Simulation summary

We ran TASK on Ni substituting for Sc in wolframite-type ScNbO4 [P2/c] (1 in 4) (remark: doubtful) and found that its computed largest eigenvalue gap in the neighborhood of the Fermi level is 1.655 eV. Experiment gives undoped ScNbO4 (monoclinic wolframite-type, P2/c) a band gap of 4.8 eV (powder, UV-vis diffuse reflectance).

When CdCuGaS3(010) [Cm, no. 8] (film thickness 7.7 Å) is calculated with HSE06 hybrid DFT, the conduction band minimum below the vacuum level is 3.61 eV.

When AlPt2Ti(110) [P4/mmm, no. 123] (film thickness 6.0 Å) is calculated with r2SCAN+SOC (remark: doubtful: it includes the strain energy of another functional's geometry), the surface energy γ is 1.85 J/m^2.

When AlGaN5Sc3(010) [Imm2, no. 44] (film thickness 8.8 Å) is calculated with DFT (PBEsol), the surface energy γ is 1.12 J/m^2.

When Hf2TaNi [P4/mmm] is calculated with r2SCAN meta-GGA, the average volume per atom is 17.9 Å³/atom.

When Ag6Au2Al [Immm] is calculated with vdW-DF2, the enthalpy of formation is -0.06 eV/atom.

When Mg2O3Zn(010) [Cmmm, no. 65] (film thickness 12.7 Å) is calculated with HSE06 hybrid DFT, the ionisation energy is 5.24 eV.

We ran HSE06 hybrid DFT on Hg5S3Se2(100) [C2, no. 5] (film thickness 14.2 Å) and found that its ionisation energy is 6.30 eV.

We ran r2SCAN meta-GGA on Bi_{Hg} in HgMg3Se4 [Pmn2_1, no. 31] (1/4 substitution) and found that its net spin magnetic moment per cell is 1 Bohr magnetons and its largest on-site spin moment is 0.331 Bohr magnetons.

We ran SevenNet-l3i5 (machine-learned potential) on Br substituting for C in AgNCO [P21/m] (1 in 8) (remark: doubtful: it includes the strain energy of another functional's geometry) and found that its substitution energy is 4.43 eV.

We ran HSE06 hybrid DFT on the (110) surface of NiBiO4 [I41md] (7.1 Å film) (remark: doubtful: it includes the strain energy of another functional's geometry) and found that its surface energy γ is 0.76 J/m^2.

We ran PBEsol+DMFT on P_{Se} in Bi2Ni3Se2 [I2_13, no. 199] (1/8 substitution) and found that its maximum dynamically screened moment of a d shell in the paramagnetic state is 0.044 Bohr magnetons and its largest instantaneous d-shell magnetic moment is 0.977 Bohr magnetons.